LDA run on rock-salt CaSe, under biaxial strain of +2.4% in the (001) plane finished: volume = 25.6 Å³ per atom
PBE+SOC run on rhombohedral Sb, 0.5 GPa finished: volume = 31.7 Å³ per atom [experiment: Sb (R-3m) at ambient pressure: volume 29.99 Å³/atom (78 K, diffraction)]